Computed values

compound & space group & functional & result & measured \\
\hline
CdZn2HgS4 & I-4 & Stillinger-Weber (force field) & lowest optical phonon frequency at Γ (imaginary shown as negative) 102.9 cm-1 & - \\
CsCrS2O8 & P-3 & PBEsol+U+SOC & magnetization M 0.2 μB/atom & saturation moment per atom 0.25 μB (powder, 1.8 K, magnetisation against field) \\